DFT results

We ran PET-OMat-S (machine-learned potential) on EuGeN₂ (P3m1) (+1% (0001) biaxial strain) and found that its mean atomic volume is 16.4 Å^3/atom.

When CuS (P42/mmc) (-0.5% uniaxial strain along [110]) is calculated with PBE, the lattice parameter a is 3.500 angstrom, the length of lattice vector c is 5.999 angstrom, the theoretical density is 4.321 g/cm3, the mean nearest-neighbour distance is 2.305 angstrom, the minimum first-shell distance around Cu is 2.305 angstrom and the longest Cu bond length in the first coordination shell is 2.305 angstrom. In experiments on unstrained CuS (covellite, P63/mmc), the density is 4.7 g/cm³ (specific gravity of mineral).

We ran PBE on HfTiIr4 (F-43m) (remark: doubtful: it includes the strain energy of another functional's geometry) and found that its E_form is -0.52 eV/atom.

We ran HSE06@PBE on Sn5Ge3O8 (Cm) (at 0.5 GPa) and found that its theoretical energy gap is 2.16 eV.

We ran GLLB-SC on ZrHfI₄Cl₄ (P2) (remark: doubtful) and found that its electron effective mass m* is 1.86 mₑ.

We ran PBE on Al₂YLuO₆ (P4/mmm) (under an applied pressure of 1.5 GPa) and found that its theoretical energy gap is 2.99 eV.

When cubic HfSrO₃ (under an applied pressure of 6 GPa) is calculated with PBE, the electron effective mass m* is 0.47 mₑ.

We ran PBE on SnSiGeO6 (P2) and found that its electron effective mass m* is 0.49 mₑ.

We ran PBEsol on LaCeH₄ (R3̄m) and found that its theoretical energy gap is 0.00 eV.

When Li₂O (Pn3̄m) is calculated with r2SCAN (remark: without LO-TO splitting), the top zone-centre optical mode is 751 1/cm. Experiment gives Li2O (antifluorite, Fm-3m) a highest zone-centre phonon of 520 cm⁻¹ (powder, Raman spectroscopy).

We ran r2SCAN+rVV10 on Nb₂CAs MAX phase (P6₃/mmc) (+1.2% (0001) biaxial strain) and found that its density of states N(E) averaged over approximately E_F ± 0.2 eV is 0.316 states/eV per atom.

When PtSnSSe₃ (Pm) is calculated with HSE06@PBE, the theoretical energy gap is 0.59 eV.